We ran r2SCAN meta-GGA on Ni2B (dinickel boride) (space group Fm-3m, #225) and found that its cell volume per atom is 9.3 Å³/atom. Experimentally, Ni2B (I4/mcm) has a volume of 8.82 Å³/atom (diffraction).
When Na3CuTi3S8 (space group R-3m, #166) is calculated with r2SCAN meta-GGA, the cell volume per atom is 19.1 Å³/atom.
We ran r2SCAN+rVV10 on CuTa2Se6 (space group C2/m, #12) and found that its cell volume per atom is 22.2 Å³/atom.
When Li8ZrO6 (space group R-3, #148) is calculated with r2SCAN meta-GGA, the cell volume per atom is 8.8 Å³/atom.